## ordered In₀.₅Ga₀.₅S in R3m
PBE+D3 results
electron effective mass m*: 0.16 m_e

## Nb4VN5 in P-6m2, -1% biaxial strain in the (0001) plane
DFT (PBEsol) results
lattice parameter along the a axis: 2.870 Å
cell parameter along the c axis: 14.10 Å
theoretical density: 8.132 g cm⁻³
average nearest-neighbor distance: 2.166 Å
min. Nb–1NN distance: 2.193 Å
longest Nb–X distance (X = first-shell neighbor): 2.199 Å

## ordered Hf₀.₅Ti₀.₅IrO₄ in Pm, 8 GPa
AM05 results
mean density of states in a window of roughly ±0.4 eV centred on EF: 0.309 states/eV per atom

## WTaS₄ in P2/m
r2SCAN+rVV10 results
mean density of states in a window of roughly ±0.4 eV centred on EF: 0.422 states/eV per atom

## Cs₄ZrGeCl₁₂ in R3̄m
DFT (PBEsol) results
electron effective mass m*: 1.09 m_e

## Fe₂Co₂Al₂O₉ in Pbam
r2SCAN meta-GGA results
maximum atom-resolved spin moment: 3.990 μB

## beta-silicon nitride in P6₃/m, ε_biax = +1% in the (101̄0) plane
GFN1-xTB (tight binding) results
electron effective mass m*: 1.30 m_e
measured: Si3N4 (amorphous): electron mass = 0.5 m_e (film, approximate value)

## CaPbTi₂O₆ in P4mm
DFT (PBEsol) results
average volume per atom: 12 Å^3/atom

## AgLiCuS₂ in I4̄m2
DFT-LDA results
mean density of states in a window of roughly ±0.2 eV centred on EF: 0.541 states/eV per atom

## cubic cadmium sulfide in F4̄3m, ε_biax = -1.5% in the (111) plane
Stillinger-Weber (force field) results
average volume per atom: 24 Å^3/atom
measured: unstrained CdS (F-43m): volume = 24.81 Å³/atom (diffraction)

## ordered Ta₀.₄Nb₀.₆N in P6̄m2
DFT (PBEsol) results
E_f: -1.4 eV per atom

## TaNbRu2 in Pmmm
DFT (PBE) results
average volume per atom: 16 Å^3/atom

## hafnium nitride (HfN) in P6₃/mmc
revTPSS results
mean density of states in a window of roughly ±0.2 eV centred on EF: 0.254 states/eV per atom

## ordered Sr₀.₅Ca₀.₅O in R3̄m, ε_[0001] = -2.4%, uniaxial
DFT-LDA results
remark: doubtful: the differences between the cells may be largely numerical noise or rounding
electron effective mass m*: 0.52 m_e

## titanium disulfide (TiS₂) in P6₃/mmc, ε_[0001] = -1.5%, uniaxial
r2SCAN+rVV10 results
softest optical mode frequency at q = 0 (negative if unstable): 27.95 cm^-1

## ordered MgSe₀.₄Te₀.₆ in C2/m
PET-OMAD-S (machine-learned potential) results
Hill-averaged shear modulus GH: 34.22 GPa
Hill-averaged Young's modulus: 84.77 GPa
ν_VRH: 0.239
polycrystalline longitudinal sound velocity: 4.618 km s⁻¹
vt (polycrystal): 2.706 km s⁻¹
θD from the mean sound velocity: 311.7 K

## GaAlN2 in P3m1, -0.5% uniaxial strain along [1-100]
DFT (PBEsol) results
softest optical mode frequency at q = 0 (negative if unstable): 180.0 cm^-1

## GaB4N3P2 in R3m
GFN1-xTB (tight binding) results
calculated smallest direct gap: 0.790 eV

## L10 NiFe in P4/mmm, ε_biax = +0.5% in the (001) plane
DFT (PBE) results
out-of-plane strain normal to (001): -0.486 %

## hcp Cd in P63/mmc
DFT-LDA results
mean density of states in a window of roughly ±0.2 eV centred on EF: 0.223 states/eV per atom
mean Fermi velocity ⟨vF⟩: 14.04 10⁵ m/s

## ordered K₀.₅Rb₀.₅BiF₄ in P2/m
r2SCAN meta-GGA results
remark: doubtful
mh* (harmonic average over directions): 2.886 m_e

## HfTiZr2O8 in P-42m, -3% uniaxial strain along [001]
DFT (PBEsol) results
lattice parameter along the a axis: 5.089 Å
cell parameter along the c axis: 4.876 Å
theoretical density: 7.060 g cm⁻³
average nearest-neighbor distance: 1.966 Å
min. Hf–1NN distance: 2.026 Å
longest Hf–X distance (X = first-shell neighbor): 2.361 Å

## B2 TiNi in Pm-3m
DFT (PBE) results
mean density of states in a window of roughly ±0.2 eV centred on EF: 1.407 states/eV per atom
mean Fermi velocity ⟨vF⟩: 3.359 10⁵ m/s

## WMoS4 in P-6m2, -1% uniaxial strain along [11-20]
PBE0 results
calculated smallest direct gap: 2.929 eV
measured: unstrained Mo0.5W0.5S2 (alloy, P63/mmc): smallest direct gap = 1.86 eV (300 K, A exciton transition energy, exciton binding not added)